{"compound": "NiAs-type MgSe", "space_group": "P6_3/mmc, no. 194", "system": "(11-20) surface, d_slab = 11.5 Å", "measured": "bulk MgSe (zinc blende, F-43m): band gap 4.05 eV (300 K)", "method": "PBEsol", "calculated band gap [eV]": 2.14}
{"compound": "LuVO4", "space_group": "P2/c, no. 13", "system": "(001) surface, d_slab = 5.1 Å", "measured": "bulk LuVO4 (I41/amd): band gap 3.76 eV (optical absorption)", "method": "HSE06", "calculated band gap [eV]": 4.54}
{"compound": "SnSi3As4S4", "space_group": "P1", "method": "LDA", "calculated band gap [eV]": 1.07}
{"compound": "MgBeZnTe3", "space_group": "P3m1, no. 156", "method": "HISS+SOC", "calculated band gap [eV]": 2.79}
{"compound": "Pt2AuTe3", "space_group": "P-3m1", "system": "(0001) surface, 5.1 Å film", "method": "HSE06", "calculated band gap [eV]": 0.23}
{"compound": "ordered Ge0.75Si0.25", "space_group": "Pmm2, no. 25", "system": "(010) surface, hydrogen-terminated film, 19.5 Å thick", "method": "HSE06", "calculated band gap [eV]": 0.85}
{"compound": "AgIn", "system": "thin film exposing the (100) face, around 13 Å in thickness, indices relative to the ordered structure's axes, outermost In exchanged for Bi", "method": "r²SCAN", "calculated band gap [eV]": 0.00}
{"compound": "BaSiS3", "space_group": "C2/m, no. 12", "method": "PBEsol", "calculated band gap [eV]": 2.71}
{"compound": "double perovskite Ca2CoTeO6", "system": "(010) surface, d_slab = 8.4 Å", "method": "rMS-RPBEl", "calculated band gap [eV]": 0.64}
{"compound": "Rb2Al2Se3S", "space_group": "P1", "method": "DD-PBE0", "calculated band gap [eV]": 4.55}
{"compound": "TaRh2Zn", "space_group": "I4/mmm", "system": "(100) surface, 10.2 Å film", "method": "HISS+SOC", "calculated band gap [eV]": 0.00}
{"compound": "CaBi2O4", "space_group": "Fdd2, no. 43", "method": "HSE12s", "calculated band gap [eV]": 2.09}